First-principles data

tetragonal Nb3Si | DFT (PBEsol) | volume 16.6 Å³ per atom [expt.: volume 16.95 Å³/atom (diffraction)]
InSc2N3 (Immm, No. 71) | PET-MAD-S 1.6+D3(BJ) (machine-learned potential) | volume 11.6 Å³ per atom
ordered Hf0.5Ti0.5IrSi2 (Pm, No. 6), at 1.5 GPa | MACE-MPA-0 (machine-learned potential) (remark: doubtful: it relaxed to a cell whose proportions differ from the given one's by over 8%) | volume 14.6 Å³ per atom
ordered Hf0.5Zr0.5NiSi2 (Pm, No. 6) | DFT (LDA) | volume 13.7 Å³ per atom
ordered NbW0.5Mo0.5Se4 (Pmm2, No. 25), ε_[001] = -1.5%, uniaxial | GFN1-xTB (tight binding) | volume 18.2 Å³ per atom
CdMnS2 (Cm, No. 8) | AM05 | volume 22.6 Å³ per atom
face-centered cubic lead | DFT (LDA) | volume 29.7 Å³ per atom [expt.: volume 30.33 Å³/atom (diffraction)]
ordered Ta0.4Nb0.6N (Cm, No. 8) | DFT (PBE) | volume 10.9 Å³ per atom
HfSn3O8 (Pmmm, No. 47), biaxial ε∥ = +1.5%, (010) plane | PET-OMat-S (machine-learned potential) | volume 13.0 Å³ per atom
CoNiB (Fmmm, No. 69), at 4 GPa | MACE-MPA-0 (machine-learned potential) | volume 8.5 Å³ per atom
HfNb5N6 (C2/m, No. 12), ε_[100] = -3.6%, uniaxial | MACE-MPA-0 (machine-learned potential) | volume 11.1 Å³ per atom
HfZr2NbO8 (Pmm2, No. 25), ε_[100] = +3%, uniaxial | PET-MAD-S 1.6 (machine-learned potential) | volume 11.1 Å³ per atom
HfPtS4 (P2/m), +1.5% biaxial strain in the (100) plane | SevenNet-0+D3(BJ) (machine-learned potential) | volume 19.1 Å³ per atom
cubic silicon nitride, at 4.5 GPa | DFT (PBEsol) | volume 8.2 Å³ per atom [expt.: Si3N4 (P63/m) at ambient pressure: volume 10.39 Å³/atom (200 K, diffraction)]
ordered Si0.5Ge0.25Sn0.25 (P-4m2, No. 115), biaxial ε∥ = -1%, (110) plane | PET-MAD-S 1.6 (machine-learned potential) | volume 24.1 Å³ per atom
SnSrTi2O6 (P4mm) | DFT (PBEsol) | volume 12.1 Å³ per atom
Ba2ZrTiO6 (P4/mmm) | PBEsol+D3(BJ) | volume 13.3 Å³ per atom
Hf3Nb3Al2C4 (P-3m1, No. 164) | DFT (PBE) | volume 14.4 Å³ per atom
indium monotelluride (P-6m2, No. 187) | PET-MAD-S 1.6+D3(BJ) (machine-learned potential) | volume 35.2 Å³ per atom [expt.: InTe (Fm-3m): volume 29.22 Å³/atom (diffraction)]
Pb3SeO6 (Cmcm, No. 63), at 1.5 GPa | rVV10 | volume 18.7 Å³ per atom
TiCoNiAl (P4mm, No. 99) | DFT (PBE) | volume 12.8 Å³ per atom
aluminum (Im-3m, No. 229) | DFT (r2SCAN) | volume 16.1 Å³ per atom [expt.: Al (Fm-3m): volume 16.60 Å³/atom (diffraction)]
PtFeCo3Ni3 (P4mm, No. 99), biaxial ε∥ = -1%, (001) plane | PET-OMat-S (machine-learned potential) | volume 11.5 Å³ per atom
ScHfCu2 (P4/mmm, No. 123) | DFT (PBE) | volume 17.2 Å³ per atom